Computed values

Calculations on fluorite TiO2 (Fm-3m) with PBEsol yield a density of 4.849 g/cm3, an avg. NN distance rNN of 2.071 Å, an a-axis lattice constant of 4.783 Å and a shortest interatomic distance involving Ti of 2.071 Å. When TiO2 (rutile, P42/mnm) is measured, the density is 4.24 g/cm³.

With PBE, we obtain for alpha-cesium chloride (#221) ((110) biaxial strain, ε = +1.5%) a density of 3.691 g/cm3, an avg. NN distance rNN of 3.632 Å, a shortest Cl nearest-neighbour distance of 3.632 Å, a distance from chlorine to the furthest atom in its first coordination sphere of 3.697 Å and a strain component in the direction normal to (110) of -1.207 %. As measured, unstrained CsCl (Pm-3m) has a density of 4 g/cm³.

With PBE, we obtain for gamma-zirconium monohydride a density of 5.845 g/cm3, an avg. NN distance rNN of 2.046 Å, an a-axis lattice constant of 3.229 Å, a lattice constant c of 5.025 Å and a mean bond length between the Zr site and its 4 nearest neighbours of 2.046 Å. Experimentally, ZrH (P42/mmc) has a = 3.243, c = 4.948 Å (diffraction).

With PBEsol, we obtain for cubic magnesia (MgO) (#225) a density of 3.576 g/cm3, an avg. NN distance rNN of 2.107 Å, an a-axis lattice constant of 4.215 Å and a mean bond length between the Mg site and its 6 nearest neighbours of 2.107 Å. In experiments on it, the density is 3.579 g/cm³ (single crystal, 298 K) and a = 4.212 Å (NaCl type, 298 K, fine powder, X-ray diffraction).

With PBE, we obtain for orthorhombic CoAl₇ (#65) a density of 3.393 g/cm3, an avg. NN distance rNN of 2.604 Å, an a-axis lattice constant of 7.672 Å, a lattice constant b of 11.16 Å, a lattice constant c of 2.832 Å and a mean bond length between the Co site and its 12 nearest neighbours of 2.675 Å.

Calculations on hexagonal ordered In₀.₅Al₀.₅P (#187) with PBEsol yield a density of 3.824 g/cm3, an avg. NN distance rNN of 2.454 Å, an a-axis lattice constant of 4.250 Å, a lattice constant c of 5.658 Å and a mean bond length between the P site and its 5 nearest neighbours of 2.604 Å.

With PBEsol, we obtain for orthorhombic HfSi₂O₆ (#21) a density of 3.598 g/cm3, an avg. NN distance rNN of 1.657 Å, an a-axis lattice constant of 5.189 Å, a lattice constant b of 9.831 Å, a lattice constant c of 5.983 Å and a mean bond length between the Hf site and its 4 nearest neighbours of 1.928 Å.

With PBEsol, we obtain for orthorhombic ordered VSn₀.₅Si₀.₅O₄ (#44) a density of 5.300 g/cm3, an avg. NN distance rNN of 1.842 Å, an a-axis lattice constant of 6.325 Å, a lattice constant b of 6.326 Å, a lattice constant c of 5.899 Å and a mean bond length between the V site and its 6 nearest neighbours of 1.930 Å.

With PBEsol, we obtain for rhombohedral AIS (AgInS₂) (#166) a density of 6.216 g/cm3, an avg. NN distance rNN of 2.661 Å, an a-axis lattice constant of 3.762 Å, a lattice constant c of 18.75 Å and a shortest interatomic distance involving Ag of 2.706 Å. Experiment gives it a = 3.772, c = 19.349 Å (293 K, synchrotron powder X-ray diffraction). Experiment gives AgInS2 (chalcopyrite, I-42d) a density of 5 g/cm³ (X-ray).

Calculations on cubic Sr₂TiMnO₆ (#225) ((001) biaxial strain, ε = +2.4%) with LDA yield a density of 5.491 g/cm3, an avg. NN distance rNN of 2.047 Å, a shortest Ti nearest-neighbour distance of 1.898 Å, a distance from titanium to the furthest atom in its first coordination sphere of 1.978 Å and a strain component in the direction normal to (001) of -1.392 %.

With PBE, we obtain for ZnHgSTe (P3m1) a density of 6.268 g/cm3, an avg. NN distance rNN of 2.499 Å, an a-axis lattice constant of 4.308 Å, a lattice constant c of 7.015 Å and a mean bond length between the Zn site and its 4 nearest neighbours of 2.582 Å.

Calculations on NaCl-type strontium selenide with PBE yield a density of 4.420 g/cm3, an avg. NN distance rNN of 3.151 Å, an a-axis lattice constant of 6.303 Å and a mean bond length between the Se site and its 6 nearest neighbours of 3.151 Å. In experiments on SrSe (Fm-3m), the density is 4.54 g/cm³ and a = 6.246 Å (rock salt).